{"compound": "NaZnSH", "space_group": "R3̄m", "system": "keeping the NaZnSeH lattice", "method": "DFT (PBEsol)", "static dielectric constant": 12}
{"compound": "In₂Ga₃P₃As₂", "space_group": "R3m", "system": "+0.5% biaxial strain parallel to (112̄0)", "method": "HSE03", "calculated smallest direct gap [eV]": 0.682, "energy relative to the unstrained cell [meV/atom]": 0.564, "mean in-plane stress, positive in tension [GPa]": 0.761}
{"compound": "CsAuS₂", "space_group": "P4/mbm", "method": "r2SCAN+D3(BJ)", "calculated band gap [eV]": 1.3}
{"compound": "NbMo3", "space_group": "Fm-3m", "method": "WC", "elastic constant C44 [GPa]": 89.48, "Poisson's ratio (Hill average)": 0.309, "longitudinal speed of sound in a polycrystal [km/s]": 6.330, "transverse speed of sound in a polycrystal [km/s]": 3.325, "elastic Debye temperature [K]": 440.8}
{"compound": "Bi2S2Te", "space_group": "C2/m", "system": "+1.5% uniaxial strain along [100], other dimensions held", "method": "HSE06+D3(BJ)", "remark": "without LO-TO splitting", "highest zone-center phonon frequency [cm⁻¹]": 252}
{"compound": "GaAlIn2PAs3", "space_group": "Pmm2", "method": "r2SCAN meta-GGA", "calculated band gap [eV]": 0.9}
{"compound": "Rb3ZnF6", "space_group": "P-1", "method": "HSE06 hybrid DFT", "formation energy [eV per atom]": -2.4}
{"compound": "L12 FePd₃", "space_group": "Pm3̄m", "system": "+4.5% biaxial strain parallel to (110)", "method": "HSE06 hybrid DFT", "calculated band gap [eV]": 0.0, "experiment": "unstrained FePd3 (Pm-3m): band gap 0 eV (a metal, no gap)"}
{"compound": "Cd₃SSe₂", "space_group": "P3m1", "method": "HSE06 hybrid DFT", "formation energy [eV per atom]": -0.7}
{"compound": "AlGaSnI6", "space_group": "R3", "system": "-0.5% uniaxial strain along [1-100]", "method": "r2SCAN+D3(BJ)", "volume [Å³ per atom]": 41}
{"compound": "AgSr₂Br₅", "space_group": "C2/c", "method": "DFT (PBEsol)", "lowest optical phonon at the zone centre (negative if imaginary) [cm⁻¹]": 25.49, "mean electronic relative permittivity": 4.140, "long-wavelength refractive index (mean over directions)": 2.035}
{"compound": "BaNdN", "space_group": "P4/nmm", "method": "HSE06 hybrid DFT", "calculated band gap [eV]": 0.0}
{"compound": "KSnSb", "space_group": "P3m1", "system": "on the lattice of RbSnSb", "method": "r2SCAN meta-GGA", "calculated smallest direct gap [eV]": 0.486}
{"compound": "Ca₂HfZrAs₄", "space_group": "P2/m", "system": "keeping the Ca₂HfZrP₄ lattice", "method": "HSE06 hybrid DFT", "calculated band gap [eV]": 0.0}
{"compound": "PbCd₂ZnSe₄", "space_group": "Pm", "system": "(001) biaxial strain, ε∥ = +2.4%, ε⊥ = 0", "method": "DFT (PBEsol)", "remark": "without LO-TO splitting", "highest zone-center phonon frequency [cm⁻¹]": 202}
{"compound": "CdGeAsSb", "space_group": "Cc", "method": "PBE0-1/3", "volume [Å³ per atom]": 28}
{"compound": "SrRhGa", "space_group": "P4/nmm", "system": "+0.75% biaxial strain in the (001) plane", "method": "MACE-MPA-0 (machine-learned potential)", "energy relative to the unstrained cell [meV/atom]": 0.717, "mean in-plane stress, positive in tension [GPa]": 0.613}
{"compound": "FePt₂Ni", "space_group": "P4/mmm", "system": "-1.5% axial strain in the [001] direction", "method": "r2SCAN meta-GGA", "volume [Å³ per atom]": 13}
{"compound": "CoWN2", "space_group": "P63mc", "method": "r2SCAN meta-GGA", "remark": "not the ground state", "volume [Å³ per atom]": 10}
{"compound": "AgMgBi", "space_group": "F4̄3m", "system": "at p = 3 GPa", "method": "vdW-DF3-opt1", "calculated band gap [eV]": 0.0}
{"compound": "LuCu₄Ga", "space_group": "Cmmm", "method": "r2SCAN+SOC", "formation energy [eV per atom]": -0.3}
{"compound": "Ti2IrB2", "space_group": "P4/mbm", "method": "DFT-LDA", "density of states within about 0.2 eV of the Fermi level [states/eV per atom]": 0.450}
{"compound": "B20 MnSi", "space_group": "P213", "system": "+2.25% biaxial strain in the (001) plane, other dimensions held", "method": "v2-sregTM", "density of states within about 0.2 eV of the Fermi level [states/eV per atom]": 0.621, "spin polarisation near the Fermi level [%]": 11.03, "largest spin moment on one atom [μB]": 2.041, "experiment": "unstrained MnSi (B20, P213): ordered moment 0.4 μB (for Mn, approximate, low-temperature helical phase)"}
{"compound": "Al₂BiSbO₈", "space_group": "Cmmm", "method": "DFT-LDA", "bulk modulus [GPa]": 213}
{"compound": "Mg₂Zn₃Se₄Te", "space_group": "R3m", "system": "-3.6% strain along [11̄00], no Poisson relaxation", "method": "HSE06 hybrid DFT", "calculated smallest direct gap [eV]": 1.423, "energy relative to the unstrained cell [meV/atom]": 9.208, "uniaxial stress, positive in tension [GPa]": -3.248}
{"compound": "HfPbO₄", "space_group": "Pmmm", "method": "PET-OMat-S (machine-learned potential)", "mean lattice thermal conductivity at 300 K [W/(m K)]": 9.581, "mean lattice thermal conductivity at 300 K with a single isotope of each element [W/(m K)]": 9.608}
{"compound": "magnesium selenate", "space_group": "Cmcm", "method": "BLYP", "remark": "doubtful: it includes the strain energy of another functional's geometry", "formation energy [eV per atom]": -1.4, "experiment": "MgSeO4 (phase not stated): formation enthalpy -968.51 kJ/mol (298 K)"}
{"compound": "CO", "space_group": "Pnma", "method": "r2SCAN+D3(BJ)", "remark": "without LO-TO splitting", "highest zone-center phonon frequency [cm⁻¹]": 2194, "experiment": "CO (P213): highest zone-centre phonon 2139 cm⁻¹ (Raman scattering)"}
{"compound": "Hf₂TiN₃", "space_group": "Immm", "method": "PBEsol+DMFT", "calculated band gap [eV]": 0.0}
{"compound": "LiCu₂Sb₂", "space_group": "I4/mmm", "method": "DFT (PBEsol)", "formation energy [eV per atom]": -0.1}
{"compound": "ScInN2", "space_group": "R3m", "system": "-1.5% biaxial strain in the (0001) plane", "method": "DFT-LDA", "volume [Å³ per atom]": 14}
{"compound": "Al3B2As5", "space_group": "Imm2", "system": "-3% biaxial strain in the (100) plane", "method": "PBE0", "calculated band gap [eV]": 1.9}